Lattice constant c, by material and method

KAsF6 (R-3): calculated: PBEsol 7.217 Å; r2SCAN 7.17 Å | lab: 7.274 Å (291 K, diffraction); 7.32 Å (single crystal, single-crystal XRD)
TiPt8 (I4/mmm): calculated: r2SCAN 3.912 Å; PBEsol 3.892 Å; PBE 3.942 Å | lab: 3.897 Å (diffraction)
TiBr2 (P-3m1): calculated: optB86b-vdW 6.494 Å; LDA 6.525 Å; LAK 6.27 Å; HSE06 7.114 Å; PBE0 7.13 Å; r2SCAN 6.531 Å; vdW-DF3-opt2 6.452 Å; vdW-DF2 6.411 Å | lab: 6.492 Å (CdI2 type); 6.49 Å
ErCu2Si2 (I4/mmm): calculated: PBEsol 9.863 Å | lab: 9.981 Å (ThCr2Si2 type, powder, 300 K, X-ray diffraction)